DFT results

When Ca6Si2O (Fm-3m) is calculated with vdW-DF-cx (remark: doubtful: the gap is so narrow that the bands may be inverted), the orientationally averaged effective hole mass (harmonic average) is 0.397 m0.

When AgBiS2 (P-4m2) is calculated with HSE06, the formation energy is -0.1 eV per atom. Experimentally, AgBiS2 (phase not stated) has a formation enthalpy of -118.6 kJ/mol (298 K, EMF).

We ran HSE06 on Ga3AlAs4 (Amm2) and found that its average volume per atom is 23 Å3/atom.

When Sr2Al2O5 (C2/m) is calculated with HSE06 (remark: without LO-TO splitting), the maximum zone-center phonon frequency (no LO-TO splitting) is 755 cm-1.

When rhombohedral graphite (C) (-1% uniaxial strain along [11-20]) is calculated with rVV10, the average volume per atom is 9 Å3/atom. In the lab, unstrained C (R-3m) shows a volume of 8.74 Å³/atom (diffraction).

We ran PET-OMAD-S (machine-learned potential) on Cd3Sn2S3Se2 (R3m) (at 2 GPa) and found that its average volume per atom is 22 Å3/atom.

We ran MACE-MPA-0+D3(BJ) (machine-learned potential) on Sr2InNbO6 (Fm-3m) and found that its formation energy is -2.8 eV per atom.

When AuIn2 (R-3m) is calculated with HSE06, the electronic density of states near the Fermi level (within about 0.2 eV) is 0.353 states/eV per atom and the mean Fermi speed is 13.12 10⁵ m/s.

When NbSn3S8 (P-3m1) is calculated with BEEF-vdW, the lowest ω_opt(Γ) (< 0 if imaginary) is -88.46 cm-1.

When Sc2TaNbO8 (P-1) is calculated with WC (remark: doubtful: it includes the strain energy of another functional's geometry), the energy of mixing ΔE_mix (reference states: ScTaO4 and ScNbO4, both in space group P21/c) is 0.128 meV per atom.

When VZr2Se2S4 (C2/m) is calculated with HSE06+D3(BJ) (remark: doubtful: the cell isn't fully relaxed), the average volume per atom is 21 Å3/atom.

When Mg2Cd3S3Se2 (R3m) is calculated with optB88-vdW, the average volume per atom is 26 Å3/atom.

When ZrRuCoGa (F-43m) is calculated with PET-OMat-S (machine-learned potential), the formation energy is -0.5 eV per atom.

When Ti2AlAg (P4/mmm) is calculated with EAM (force field), the lowest ω_opt(Γ) (< 0 if imaginary) is 129.9 cm-1.

We ran mBEEF on V3Mn (P4/mmm) and found that its average volume per atom is 12 Å3/atom.

We ran r²SCAN on Rb2Ra2S3 (C2/m) and found that its CBM effective mass is 0.43 m0.

When B2 RhGa (Pm-3m) is calculated with PBEsol, the formation energy is -0.7 eV per atom. Experimentally, it has a formation enthalpy of -146.4 kJ/mol (powder, high-temperature direct synthesis calorimetry).

When Ti2SiPTe2 (P-4m2) is calculated with HSE06+D3(BJ), the electronic density of states near the Fermi level (within about 0.2 eV) is 0.241 states/eV per atom, the arithmetic mean of the Voigt and Reuss shear moduli is 56.12 GPa, the Young's modulus E in the Hill approximation is 135.2 GPa, the c11 is 219.9 GPa, the c12 is 56.27 GPa and the c13 is 39.94 GPa.

When SrCuO6I (P312) (+1.5% uniaxial strain along [1-100], other dimensions held) is calculated with PBEsol+SOC, the highest spin moment of any atom is 0.866 μ_B and the largest magnitude of the atomic orbital moment μ_L is 0.074 μ_B.

When ZrO2 (P42/nmc) is calculated with PET-OMAD-S (machine-learned potential), the c44 is 40.82 GPa, the Voigt-Reuss-Hill Poisson ratio ν_VRH is 0.308, the longitudinal sound speed in the polycrystalline material is 6.865 km s⁻¹, the aggregate shear-wave velocity V_S is 3.617 km s⁻¹ and the θ_D^el is 540.0 K. When it is measured, the Poisson's ratio is 0.31 (298 K, partially stabilised with 3 mol% Y2O3). When ZrO2 (phase not stated) is measured, the longitudinal speed of sound is 7020 m/s, or 7.02 km/s (ceramic, sample density 5.70 g/cm3) and the transverse speed of sound is 3660 m/s, or 3.66 km/s (ceramic, sample density 5.70 g/cm3).

When Al2BiSbO8 (Cmmm) is calculated with r²SCAN (remark: without LO-TO splitting), the maximum zone-center phonon frequency (no LO-TO splitting) is 779 cm-1.

We ran PET-OMAD-S (machine-learned potential) on SrPtAl3 (I4mm) and found that its lowest ω_opt(Γ) (< 0 if imaginary) is 95.25 cm-1.

When Cs3LaLu2S6 (Cm) is calculated with DD-r²SCANH, the calculated smallest direct gap is 4.356 eV.

When WVS3Te (P3m1) is calculated with rVV10, the B_0 is 53 GPa.